Calculated properties

DFT-PBEsol gives Fe₂Pd₃ (Cmcm) (parallel (FM) spin order) a total magnetic moment per atom of 1.37 μ_B/atom.
LDA (VWN) predicts that infinite-layer YNiO₂ (remark: doubtful) has a total magnetic moment per atom of 0.00 μ_B/atom.
DFT (r2SCAN) predicts that BaLa₂MnS₅ (I4/mcm) (FM) has a total magnetic moment per atom of 0.56 μ_B/atom.
DFT (LDA) predicts that MnAs (Pnma) (keeping the MnP lattice) has a total magnetic moment per atom of 0.54 μ_B/atom. When unstrained MnAs (NiAs type, P63/mmc) is measured, the saturation moment per atom is 1.7 μB (0 K).
hybrid DFT (HSE06) gives MgY₂Ni₉ (R3m) (+0.75% equibiaxial strain in (101̄0)) a total magnetic moment per atom of 0.27 μ_B/atom.
r2SCAN+rVV10 predicts that CrAlF₆ (P4/mmm) (ordering with P4/mmm symmetry, 67% of pairs unlike) has a total magnetic moment per atom of 0.38 μ_B/atom.
HISS gives Mn4FePtNi4 (P4mm) a total magnetic moment per atom of 2.34 μ_B/atom.
DFT-PBEsol gives Mn₂Co₃In (Cmmm) a total magnetic moment per atom of 1.36 μ_B/atom.
DFT-PBEsol gives UCuAs₂ (P4/nmm) a total magnetic moment per atom of 0.53 μ_B/atom. When UCuAs2 (P4/nmm) is measured, the net moment is 0.318 μB/atom (by magnetic measurements, on a single crystal).
DFT (LDA) predicts that MnCo₃Ga₂ (P3̄m1) (pressurized to 6 GPa) has a total magnetic moment per atom of 0.71 μ_B/atom.
r2SCAN+rVV10 predicts that MgV₅O₁₂ (C2) has a total magnetic moment per atom of 0.17 μ_B/atom.
DFT (LDA) gives Mg₃MnO₄ (Pmmm) (under biaxial strain of +1.6% in the (010) plane, other dimensions fixed) a total magnetic moment per atom of 0.00 μ_B/atom.
DFT (r2SCAN) predicts that MnGe2 (P4/mmm) (spins alternating (001) planes) has a total magnetic moment per atom of 0.00 μ_B/atom.
WC gives MnFeGe₂ (P4/mmm) (keeping the MnFeSi₂ lattice) a total magnetic moment per atom of 0.00 μ_B/atom.
DFT (LDA) predicts that U₂N₂Te (I4/mmm) (shear strain of +1.8% between the [100] and [001] directions) has a total magnetic moment per atom of 0.79 μ_B/atom.
DFT-PBEsol predicts that Cr₃AlN₂ (P6₃/mmc) has a total magnetic moment per atom of 0.70 μ_B/atom.
DFT (LDA) gives Fe₆PtPd (Fm3̄m) (+1.5% uniaxial deformation along [001]) a total magnetic moment per atom of 1.90 μ_B/atom.
hybrid DFT (HSE06) predicts that BaCo₂Si (P6₃/mmc) (-2.4% equibiaxial strain in (0001)) has a total magnetic moment per atom of 0.81 μ_B/atom.
DFT (r2SCAN) gives Ca₄AgTiN₂ (Amm2) (keeping the Ca₄AgSnN₂ lattice) a total magnetic moment per atom of 0.39 μ_B/atom.
hybrid DFT (HSE06) gives Mn8N (Fm-3m) (remark: doubtful) a total magnetic moment per atom of 0.79 μ_B/atom.
vdW-DF-cx gives CrAs₂ (Pnnm) (parallel (FM) spin order) a total magnetic moment per atom of 0.67 μ_B/atom.
r2SCAN+rVV10 predicts that YCr2AlO6 (R3) has a total magnetic moment per atom of 0.60 μ_B/atom.
DFT (r2SCAN) predicts that CuFe2IO6 (R3) (on the lattice of CuNi2IO6) has a total magnetic moment per atom of 1.00 μ_B/atom.
DFT (r2SCAN) predicts that Ti₅Pb₄ (I4/mmm) (keeping the Ti₅In₄ lattice) has a total magnetic moment per atom of 0.10 μ_B/atom.